Calculated properties

A slab model of the (100) surface of intermetallic CaAu2In2 (~9 Å thick, indexed on the ordered crystal's axes, outermost In replaced by Sn) was studied in HSE06, where its density of states within about 0.2 eV of the Fermi level equals 0.480 states/eV per atom.
The (100) surface of Rh8Sn in I4/mmm (8.1 Å film) was studied in HSE06, where its density of states within about 0.2 eV of the Fermi level equals 0.996 states/eV per atom.
Rh2CoSb in I4/mmm was studied in LDA, where its density of states within about 0.2 eV of the Fermi level equals 0.894 states/eV per atom, its mean Fermi velocity equals 2.572 10⁵ m/s, its spin polarisation near the Fermi level equals -53.60 % and its largest spin moment on one atom equals 1.564 μB. Measurements on it find an ordered moment of 2.24 μB (tetragonal D022 Heusler, single crystal, for Co, 10 K, single-crystal neutron diffraction).
Within r²SCAN, the (010) surface of Ni3AgSn2Sb in Cm (6.2 Å film) is found to have a density of states within about 0.2 eV of the Fermi level of 0.509 states/eV per atom.
Within r²SCAN, intermetallic Mn3Rh in Pm-3m, No. 221 is found to have a density of states within about 0.2 eV of the Fermi level of 1.353 states/eV per atom and a mean Fermi velocity of 3.355 10⁵ m/s.
Within WC, a slab model of the (101) surface of BaCo2N2 (barium cobalt nitride) (roughly 8 angstroms thick, using the ordered phase's crystallographic axes) is found to have a density of states within about 0.2 eV of the Fermi level of 0.501 states/eV per atom.
The (110) face of intermetallic CuInSn2 in P4/mmm, No. 123 (4.5 Å thick film) was studied in PBEsol (remark: doubtful), where its density of states within about 0.2 eV of the Fermi level equals 0.505 states/eV per atom.
Within r²SCAN, a slab model of the (110) surface of intermetallic YAuCuIn (thickness of about 10 Å, with substitution of the outermost Au by Pt) (remark: doubtful) is found to have a density of states within about 0.2 eV of the Fermi level of 0.555 states/eV per atom.
Within HSE06, a slab model of the (110) surface of intermetallic La5AgZn4 (thickness of about 8 Å, with substitution of the outermost Ag by Cu) is found to have a density of states within about 0.2 eV of the Fermi level of 0.661 states/eV per atom.
The (110) surface of InGaBi2 in C2/m (4.3 Å film) was studied in PBEsol, where its density of states within about 0.2 eV of the Fermi level equals 0.296 states/eV per atom.
The (001) face of Sr2CuGe2 (strontium copper germanide) in C2/m, No. 12 (9.9 Å thick film) was studied in vdW-DF3-opt2, where its density of states within about 0.2 eV of the Fermi level equals 0.873 states/eV per atom.
A slab model of the (100) surface of Hf2TaSi2 (hafnium tantalum silicide) (~14 Å thick, indexed on the ordered crystal's axes, outermost Hf replaced by Nb) was studied in LDA, where its density of states within about 0.2 eV of the Fermi level equals 0.751 states/eV per atom.
IrRh3 in Pm-3m was studied in HSE06, where its density of states within about 0.2 eV of the Fermi level equals 0.920 states/eV per atom and its mean Fermi velocity equals 6.586 10⁵ m/s.
The (010) surface of Ga3NAsSb in Imm2 (9.8 Å film) was studied in r²SCAN, where its density of states within about 0.2 eV of the Fermi level equals 0.172 states/eV per atom.
Within v2-sregTM, intermetallic MgLaZn in P-62m, No. 189 is found to have a density of states within about 0.2 eV of the Fermi level of 0.943 states/eV per atom.
Within HSE06, the (10-10) face of intermetallic ScPd2AgGa2 in P-3m1, No. 164 (7.6 Å thick film) is found to have a density of states within about 0.2 eV of the Fermi level of 0.473 states/eV per atom.
The (110) face of IrGaGe2 (iridium gallium germanide) in Cmcm, No. 63 (7.1 Å thick film) was studied in BLYP, where its density of states within about 0.2 eV of the Fermi level equals 0.398 states/eV per atom.
The (100) surface of Pt5In in C2/m (9.2 Å film) was studied in r²SCAN, where its density of states within about 0.2 eV of the Fermi level equals 1.069 states/eV per atom.
Within HSE06, the (100) surface of Ni5Ge in Cmmm (7.1 Å film) (remark: doubtful: the cells may be in different spin or electronic states, so their differences needn't come from the stated change) is found to have a density of states within about 0.2 eV of the Fermi level of 0.218 states/eV per atom, a spin polarisation near the Fermi level of 3.76 % and a largest spin moment on one atom of 1.033 μB.
Within r²SCAN+SOC, the (10-10) face of intermetallic Mg3Y3Zn2Al in P-62m, No. 189 (13.1 Å thick film) is found to have a density of states within about 0.2 eV of the Fermi level of 0.797 states/eV per atom.
Within HSE12s, the (11-20) face of intermetallic CaCoNi2Ga4 in R-3m, No. 166 (8.0 Å thick film) is found to have a density of states within about 0.2 eV of the Fermi level of 0.378 states/eV per atom.
A slab model of the (10-11) surface of intermetallic Ta6Al7 (thickness of about 13 Å, with substitution of the outermost Al by Ga) was studied in HISS, where its density of states within about 0.2 eV of the Fermi level equals 0.428 states/eV per atom.
Within r²SCAN, the (10-10) surface of HfNiGe in P63mc (3.5 Å film) is found to have a density of states within about 0.2 eV of the Fermi level of 1.356 states/eV per atom.
The (0001) face of intermetallic Ag3ZnIn3 in P63/mmc, No. 194 (4.5 Å thick film) was studied in PBEsol (remark: doubtful), where its density of states within about 0.2 eV of the Fermi level equals 0.560 states/eV per atom.